Computed values

We ran DFT (r2SCAN) on Al2BAs3 (I-4m2) and found that its volume is 19.7 Å³ per atom. When ordered K2Se0.25S0.75 (Pm-3m) is calculated with DFT-PBEsol, the volume is 33.5 Å³ per atom. When ordered Si0.5Ge0.25Sn0.25 (P-4m2) (-1% biaxial strain in the (001) plane) is calculated with DFT-PBEsol, the volume is 23.7 Å³ per atom. We ran DFT-PBEsol on caesium hexafluorosilicate (Fm-3m) and found that its lowest ω_opt(Γ) (< 0 if imaginary) is 63.09 cm-1. When AuCu2In (P-3m1) is calculated with DFT-PBE, the volume is 16.7 Å³ per atom. When tetragonal caesium superoxide (I4/mmm) is calculated with DFT (r2SCAN), the formation enthalpy is -0.82 eV per atom. Experiment gives it a formation enthalpy of -286.2 kJ/mol (single crystal, 298 K). When face-centered cubic lanthanum metal (+1% biaxial strain in the (001) plane) is calculated with DFT-PBEsol (remark: doubtful), the intrinsic resistivity at 300 K is 92.2 uOhm cm. Experimentally, unstrained La (fcc, Fm-3m) has a resistivity of 65 μΩ cm (273.15 K, ideal resistivity, impurity part subtracted). When TiSiC2 (R3m) (-0.75% biaxial strain in the (0001) plane) is calculated with DFT (r2SCAN), the elastic strain energy is 2.111 meV per atom and the average of the two in-plane principal stresses (tension taken as positive) is -3.213 GPa. When NbRh3 (Pm-3m) is calculated with PET-OMAD-S (machine-learned potential), the longitudinal sound velocity vl (polycrystalline) is 6.143 km/s, the transverse elastic wave velocity in the polycrystal is 3.520 km/s and the Debye temperature (elastic) is 480.9 K. When InBP2 (R-3m) is calculated with DFT (r2SCAN), the formation enthalpy is 0.48 eV per atom. When TiNi2Sn (Fm-3m) is calculated with DFT-PBEsol, the elastic constant C44 is 79.13 GPa and the Poisson's ratio νH in the Hill approximation is 0.389. We ran vdW-DF-cx on niobium metal (Im-3m) (at 2 GPa) and found that its DOS within ~0.2 eV of EF is 1.524 states/eV per atom and its mean magnitude of the group velocity on the Fermi surface is 5.642 10⁵ m/s. When NaNCO (R3m) (+2.4% biaxial strain in the (0001) plane) is calculated with DFT (r2SCAN), the volume is 14.3 Å³ per atom. When unstrained NaNCO (R3m) is measured, the volume is 13.93 Å³/atom (diffraction). When La2Bi (I4/mmm) is calculated with DFT-PBEsol, the volume is 32.7 Å³ per atom. We ran hybrid DFT (HSE06) on rock-salt calcium monotelluride (Fm-3m) (at 6 GPa) and found that its calculated band-gap energy is 1.81 eV. Measurements on CaTe (Fm-3m) at ambient pressure find an optical gap of 4.1 eV. We ran DFT-PBE on FeSi-type cobalt monosilicide and found that its lowest ω_opt(Γ) (< 0 if imaginary) is 187.5 cm-1. We ran MACE-MPA-0 (machine-learned potential) on LiCu2P2 (I4/mmm) and found that its formation enthalpy is -0.33 eV per atom. When GaBAs2 (P-4m2) (-3.6% uniaxial strain along [110]) is calculated with DFT-PBEsol, the average transverse strain is 1.146 %. We ran PW91 on RuCuTi2 (P4/mmm) and found that its formation enthalpy is -0.39 eV per atom. We ran DFT-PBEsol on antifluorite disodium selenide (+3% uniaxial strain along [001]) (remark: without LO-TO splitting) and found that its highest Γ-point phonon frequency is 177 cm-1. When ordered Ga0.5Al0.5P (P-4m2) (+2.4% biaxial strain in the (110) plane) is calculated with PBEsol on HSE06 bands+SOC, the orientation-averaged electron mobility at 300 K is 347.6 cm² V⁻¹ s⁻¹, the mean electron mobility in the plane of strain at 300 K is 455.1 cm² V⁻¹ s⁻¹, the 300 K hole mobility μp, avg. over crystal directions is 371.2 cm² V⁻¹ s⁻¹, the mean in-plane hole mobility at 300 K (plane of strain) is 307.0 cm² V⁻¹ s⁻¹ and the μh (300 K, perpendicular to the strained plane) is 499.5 cm² V⁻¹ s⁻¹. When BaCd2P2 (P-3m1) is calculated with DFT-PBE, the volume is 26.2 Å³ per atom. We ran DFT-PBEsol on wurtzite magnesia (P63mc) and found that its volume is 11.8 Å³ per atom. When MgO (Fm-3m) is measured, the volume is 9.33 Å³/atom (diffraction). When MgCu2-type SrAl2 (Fd-3m) is calculated with MACE-MPA-0 (machine-learned potential), the volume is 23.6 Å³ per atom.